compound, symmetry, system, theory, result, measured
Ag3NbS2TeSe, No. 8, (001)-plane biaxial strain: -1%, DFT-PBEsol, calculated minimum direct band gap 1.680 eV, -
tungsten dinitride, No. 227, (001)-plane biaxial strain: +1.2%, MS1, calculated minimum direct band gap 0.718 eV, -
Cu2HgSnS4, No. 121, "uniaxial [110] strain of +2%, laterally clamped", HISS, calculated minimum direct band gap 1.305 eV; strain energy Es 3.201 meV per atom; uniaxial stress (tension positive) 2.411 GPa, "unstrained Cu2HgSnS4 (I-42m): band gap 0.83 eV (powder, UV/Vis/NIR diffuse reflectance)"
In3Al2P2As3, No. 160, -, DFT-HSE06, calculated minimum direct band gap 1.383 eV; hole eff. mass (directional harmonic avg.) 0.197 m_e, -
zincblende cadmium(II) telluride, -, at 3 gigapascals, GLLB-SC, calculated minimum direct band gap 1.583 eV, "CdTe (zincblende, F-43m) at ambient pressure: band gap 1.43 eV (298 K)"
NaBaAs, No. 216, -, DFT-PBEsol, calculated minimum direct band gap 1.570 eV, -
NaGeN, No. 186, -, r2SCANh, calculated minimum direct band gap 3.075 eV, -
ordered In0.8Al0.2P, No. 119, -, DFT-PBEsol, calculated minimum direct band gap 0.958 eV, "In0.8Al0.2P (P63mc): band gap 1.8 eV (nanostructure, 300 K, broad cathodoluminescence peak assigned to the shell)"
Y3Al2InN6, No. 12, in the Y3Sc2InN6 lattice, r2SCAN0, calculated minimum direct band gap 3.351 eV, -
Cs2FeCdC6N6, No. 225, at 8 gigapascals, M11, calculated minimum direct band gap 10.79 eV, -
Mg2ZnCdO4, No. 82, -, DFT-HSE06, calculated minimum direct band gap 3.124 eV, -
MgIn2SnAs4, No. 121, (001)-plane biaxial strain: +1.5%, GW (G0W0@HSE06), calculated minimum direct band gap 0.875 eV, -
HgPb3Se3Te, No. 160, -, mBEEF, calculated minimum direct band gap 1.062 eV, -
Ga4C3, No. 166, "+1.6% (0001) biaxial strain, out-of-plane dimension fixed", HISS, "calculated minimum direct band gap 2.629 eV; strain energy Es 9.047 meV per atom; average in-plane normal stress (+ tensile, − compressive) 7.222 GPa", -
lithium aluminum disulfide, No. 194, -, DFT-PBEsol, calculated minimum direct band gap 2.304 eV, -
LiNO2, Imm2, -, DFT-HSE06, calculated minimum direct band gap 4.302 eV, -
hafnium germanate, No. 113, -, BLYP, calculated minimum direct band gap 2.012 eV, -
rutile tin(IV) oxide, No. 136, -, DD-RSH-CAM, calculated minimum direct band gap 3.974 eV, "band gap 3.54 eV (rutile, 298 K, direct)"
Hf2Pt2GaSb, No. 122, -, revPBE0, calculated minimum direct band gap 1.944 eV, -
KCdPO4, No. 82, -, r2SCAN0, calculated minimum direct band gap 6.353 eV, -
orthorhombic silicon(IV) selenide, -, -, HSE06+D3(BJ), calculated minimum direct band gap 2.926 eV, -
indium gallium zinc oxide, No. 160, "ε_[1-100] = +0.75%, uniaxial", DFT-HSE06, calculated minimum direct band gap 2.982 eV, "unstrained InGaZnO4 (R-3m): band gap 3.27 eV (powder, optical gap)"
YAgSe2, No. 5, -, DFT-HSE06, calculated minimum direct band gap 2.941 eV, -
ordered AlAs0.5Sb0.5, No. 156, (0001)-plane biaxial strain: -0.5%, PBE0, calculated minimum direct band gap 1.605 eV, -